Compound & Space group & System & Method & Result & measured \\
\hline
SnO (stannous oxide) & #87 & +1.2% (100) biaxial strain & HSE & calculated smallest direct gap 1.899 eV & unstrained SnO (P4/nmm): smallest direct gap 2.27 eV \\
Ba3SnO5 (barium tin oxide) & #215 & cell parameters taken from Ba3GeO5 & HSE & calculated smallest direct gap 2.700 eV; shear modulus (Hill average) 19.08 GPa; Young's modulus (Hill average) 53.73 GPa; elastic constant C11 112.8 GPa; elastic constant C12 90.03 GPa; elastic constant C44 27.00 GPa & - \\
TiNiPb intermetallic & #216 & cell parameters taken from TiPtPb & GGA-PBEsol & calculated smallest direct gap 0.935 eV & - \\
In2Al5Sb6As & R3m & -3% biaxial strain in the (0001) plane & r²SCAN & calculated smallest direct gap 0.294 eV & - \\
SrYCuS2Se & Cmcm & - & WC & calculated smallest direct gap 1.276 eV & - \\
LiHg2TlSe4 (lithium mercury thallium selenide) & #121 & - & HSE & calculated smallest direct gap 0.863 eV & - \\
LiGaCl4 (lithium tetrachlorogallate) & #82 & - & GW (G0W0 from r²SCAN) & calculated smallest direct gap 8.033 eV & - \\
BiBr3 (bismuth tribromide) & #14 & -0.5% uniaxial deformation along [010] & PBE0@PBE & calculated smallest direct gap 4.129 eV & - \\
C16H8F6O6S2 & #2 & - & GGA-PBEsol & calculated smallest direct gap 1.968 eV & - \\
KNbO3 & P4mm & +5.4% shear strain between [110] and [001] & HSE & calculated smallest direct gap 4.447 eV; energy relative to the unstrained cell 7.958 meV/atom; shear stress 4.370 GPa & - \\
wurtzite InP & P63mc & -2.4% biaxial strain in the (10-10) plane, other dimensions held & HSE & calculated smallest direct gap 1.740 eV; energy relative to the unstrained cell 16.17 meV/atom; mean in-plane stress, positive in tension -4.336 GPa & InP (P63mc): band gap 1.42 eV (nanostructure, 300 K, photoluminescence) \\
Cs2O & R-3m & - & HSE & calculated smallest direct gap 2.115 eV & - \\